hP12-WB2 (P63/mmc)
functional: r2SCAN
mean atomic volume: 9.1 Å^3/atom
expt.: volume 8.91 Å³/atom (diffraction)

CrRbF₆ (R3̄, #148)
functional: HSEsol
mean atomic volume: 15.4 Å^3/atom

TlCdKCl₆ (P312, #149)
functional: LDA
remark: doubtful: it relaxed to a cell whose proportions differ from the given one's by over 8%
heat of formation: -1.31 eV/atom

anti-ReO3 Cu₃N, +1.5% biaxial strain in the (001) plane
functional: PBEsol+U
strain energy: 5.135 meV/atom
mean in-plane stress (negative in compression): 4.129 GPa